LDA run on TaHf [P4/mmm, No. 123] finished: DOS near EF (about ±0.2 eV) = 1.410 states/eV per atom
PBE+D3(BJ) run on ordered WS1.75Se0.25 [Pm, No. 6] finished: average W-site bond length (6 nearest neighbors) = 2.424 Å
LAK run on aluminum finished: bulk modulus K = 96 GPa; vs experiment: bulk modulus 75.2 GPa
WC run on RbKGeF6 [P3m1] finished: calculated minimum direct energy gap = 5.822 eV
PBEsol run on tantalum [Im-3m, No. 229] finished: V/N = 17.6 Å3/atom; vs experiment: volume 18.06 Å³/atom (diffraction)
PBEsol run on YAlO3 [Pnma] finished: CBM effective mass = 1.52 m_0
rev-vdW-DF2 run on ZrWSe3Te [P3m1, No. 156], lattice parameters set to WMoSe3Te values finished: DOS near EF (about ±0.2 eV) = 0.379 states/eV per atom
MACE-MPA-0 (machine-learned potential) run on AuInSb2 [P3m1, No. 156] finished: GH = 9.84 GPa, Hill-averaged Young's modulus = 27.52 GPa, C11 = 68.62 GPa, C12 = 38.91 GPa, C13 = 32.27 GPa, C33 = 62.61 GPa
PBE+D3(BJ) run on indium monotelluride [P-6m2, No. 187], (0001) biaxial strain, ε = -0.75% finished: lattice strain perpendicular to the (0001) planes = 0.568 %
PBEsol run on TaAl3O7 [C2221, No. 20] finished: enthalpy of formation = -2.68 eV/atom
SevenNet-l3i5 (machine-learned potential) run on W7Mo [C2/m], -1.6% uniaxial strain along [010] finished: total energy per atom referenced to zero strain = 3.095 meV/atom, uniaxial stress (tension positive) = -3.816 GPa
PBE run on MoGe3 [Pm-3n, No. 223] finished: enthalpy of formation = 0.26 eV/atom
PBE run on SrMg2N2 [P-3m1] finished: GH = 70.38 GPa, Hill-averaged Young's modulus = 168.7 GPa, C11 = 185.6 GPa, C12 = 47.08 GPa, C13 = 48.60 GPa
LDA run on Si2CGe [P3m1], at 4 GPa finished: DOS near EF (about ±0.2 eV) = 0.274 states/eV per atom
HSE06 run on cobalt(II) iodide, freestanding sheet, lattice parameters set to FeI2 values (remark: doubtful: the run may have ended in a false, metastable or unconverged electronic or spin state) finished: magnetic moment = 0.33 μB/atom
PBEsol run on TiSc2SrO6 [R32, No. 155] finished: enthalpy of formation = -3.18 eV/atom